First-principles data

formula, space group, system, method, volume per atom [Å³ per atom], experiment
V₂ZrTiN₄, No. 25, -, PBEsol, 9.6, -
Ge₂Sn, No. 156, "(0001) biaxial strain, ε = -0.75%", GFN1-xTB (tight binding), 26.7, -
NaLi₇O₄, No. 8, -, rev-vdW-DF2, 9.1, -
Ba₂TiSnO₆, No. 123, "(100) biaxial strain, ε = -2.4%", rigid-ion Morse (force field), 13.1, -
W₂IrPt, No. 25, "(100) biaxial strain, ε = -1.5%", optB88-vdW, 15.1, -
Hf₄ZrCN₄, No. 160, -, PBE, 12.0, -
Ag₂InGaTe₄, No. 42, -, PBE, 33.3, -
Mo2S3Se, P3m1, +1.2% uniaxial strain along [11-20], PET-MAD-S 1.6+D3(BJ) (machine-learned potential), 18.6, -
CoAl, No. 198, "(111) biaxial strain, ε = +4.5%", EAM (force field), 11.5, -
MgCl₂, No. 72, -, MACE-MPA-0+D3(BJ) (machine-learned potential), 27.9, MgCl2 (P-3m1): volume 22.68 Å³/atom (diffraction)
NbTaS₄, No. 10, 1 GPa, LDA, 17.5, -
Sn2STe, P4/mmm, -, revTPSS, 28.3, -
GeSiO₄, No. 109, [110] axis strained uniaxially by +1%, MACE-MPA-0 (machine-learned potential), 8.9, -
Sn2HgSeTe2, P3m1, -, PBEsol, 28.0, -
Ge₃SSeTe, No. 107, -, PET-OMat-S (machine-learned potential), 24.2, -
half-Heusler HfPtGe, -, -, PBE, 19.6, -
WTiO₄, No. 65, -, vdW-DF-C09, 10.8, -
CdI2-type CoBr₂, -, -, r2SCAN+rVV10, 24.4, -
Mg4SSeTe2, P1, -, PET-OMAD-S (machine-learned potential), 28.5, -
Ge₄S₇Se, No. 160, -, PET-OMAD-S (machine-learned potential), 19.1, -
bcc Cs, -, "(111) biaxial strain, ε = +3%", PBE+SOC, 85.9, "unstrained Cs (Im-3m): volume 111.66 Å³/atom (78 K, diffraction)"
Cd₂Mn₂O₇, No. 227, -, PBEsol, 10.6, -
Mg2AsI, R3m, -, PET-OMat-S (machine-learned potential), 33.0, -
YAl₂Si₂, No. 164, -, PET-OMat-S (machine-learned potential), 20.1, volume 20.06 Å³/atom (diffraction)
TaAl₅, No. 167, -, LDA, 15.6, -
BaAl₂ZrO₆, No. 155, -, rigid-ion Morse (force field), 10.9, -
BaSrTi2O6, P4/mmm, +1.5% biaxial strain in the (001) plane, LDA, 12.2, -
GaAl₂Sb₃, No. 164, -, vdW-DF2, 31.3, -
BaCu₃O₄, No. 65, "(001) biaxial strain, ε = +1%", LDA, 14.3, unstrained BaCu3O4 (Cmmm): volume 14.97 Å³/atom (diffraction)
WGeSi, No. 63, -, PBEsol, 14.2, -
BaSrMn₂O₆, No. 187, non-spin-polarized, PBEsol, 12.4, -
InAl₂NP₂, No. 119, -, PBE+D3, 17.8, -